Computed values

Hg₆Si₂O₇, point defect Zn_Hg (site 2 of 2) in a sheet, 8.33% Zn doping
functional: GGA-PBE
ionization energy: 5.65 eV

rhombohedral ordered AlP₀.₅As₀.₅ (11-20) surface (#160), film thickness 4.0 Å
functional: HSE06@PBE
ionization energy: 6.29 eV

monoclinic PdSeS (0 0 1) surface (#14), film thickness 5.8 Å
functional: GGA-PBEsol
ionization energy: 5.27 eV

zinc-blende GaP (1 1 0) surface, film thickness 5.8 Å
functional: vdW-DF-C09
ionization energy: 5.29 eV
expt.: ionisation energy = 6.01 eV ((110) face)

rhombohedral BAlP₂ (11-20) surface (#160), film thickness 8.8 Å
functional: revTPSS
ionization energy: 5.12 eV

rock-salt ScN (1 1 0) surface, film thickness 6.4 Å
functional: r²SCAN
ionization energy: 3.63 eV

Rb2ClI (P4/mmm), (110) surface, 14.6 Å film
functional: GGA-PBEsol
ionization energy: 5.11 eV

trigonal WSTe (#164), two-dimensional (2D) nanosheet, 2L
functional: PBE+D3(BJ)
ionization energy: 3.57 eV

SnSO4 (Pnma), sheet, 1 layer
functional: HSE06@PBE
ionization energy: 8.98 eV

rhombohedral Bi₂Se₃ (#166), two-dimensional (2D) nanosheet, 3L
functional: vdW-DF
ionization energy: 5.57 eV

HfO2 (P42/nmc), (100) surface, 7.2 Å film
functional: r²SCAN
ionization energy: 6.15 eV

rhombohedral GaAgNBr (11-20) surface (#160), film thickness 5.0 Å
functional: GGA-PBEsol
ionization energy: 5.52 eV